DFT results

| Formula | Space group | Case | Method | Remark | Result | measured |
|---|---|---|---|---|---|---|
| TiPb2Se2S2 | Fmm2 | constrained to the Cd2TiSe2S2 lattice | HSE06 | - | calculated bandgap energy 0.0 eV | - |
| NiCs2F5 | P4/mmm | uniaxial [001] strain of -3.6% | sX-LDA | - | calculated bandgap energy 3.4 eV | - |
| Hf2CSn MAX phase | - | [1-100], [0001] shear strain component = +6.75% | PBEsol | - | density of states within about 0.2 eV of the Fermi energy 0.384 states/eV per atom; elastic strain energy 24.81 meV per atom; shear stress τ 6.643 GPa | - |
| PtN2 | Pa-3 | +2.4% biaxial strain in the (001) plane | QSGW | - | calculated lowest direct band-gap energy E_dir 1.881 eV | - |
| ZnCaOSe | P63mc | constrained to the CaZnOS lattice | r2SCAN | without LO-TO splitting | top zone-centre optical mode 644 1/cm | - |
| Hg3SSe2 | I-4m2 | - | Stillinger-Weber (force field) | without LO-TO splitting | top zone-centre optical mode 337 1/cm | - |
| lithium zinc iodide | Cmmm | - | r2SCAN | - | mean atomic volume 30 Å3/atom | Li2ZnI4 (Pnma): volume 31.79 Å³/atom (diffraction) |
| Zn4Se2STe | I-42m | - | LDA | doubtful: it includes the strain energy of another functional's geometry | ΔE_mix vs. I-42m Zn4Se3Te and I-42m Zn4S3Te -3.111 meV per atom | - |
| In2SSe2 | I41md | - | LDA | - | ΔHf -0.5 eV atom⁻¹ | - |
| ZnCs2Cl5 | P4/mmm | - | r²SCAN+SOC | - | ΔHf -1.6 eV atom⁻¹ | - |
| CoCuAu8 | Cmmm | - | HSE06 | not the ground state; doubtful | ΔHf 0.0 eV atom⁻¹ | - |
| CdSn2S2Se | P3m1 | - | PBEsol | - | elastic stiffness coefficient c44 30.30 GPa; VRH Poisson's ratio 0.327; isotropic aggregate VP 4.094 km/s; transverse wave speed cT in a polycrystalline solid 2.075 km/s; Debye characteristic temperature from elastic data 242.6 K | - |
| ScLu3N2O3 | Cm | - | r2SCAN | - | low-frequency dielectric constant 19 | - |
| γ-CuBr | F-43m | - | HSEsol | - | calculated lowest direct band-gap energy E_dir 2.049 eV | band gap 3.07 eV (zinc blende, 0 K, direct) |
| FeSi-type ruthenium monosilicide | - | ε_biax = +2.25% in the (001) plane | SevenNet-0 (machine-learned potential) | - | mean atomic volume 13 Å3/atom | - |
| GaHf2N | Cm | - | r²SCAN+SOC | - | calculated bandgap energy 0.0 eV | - |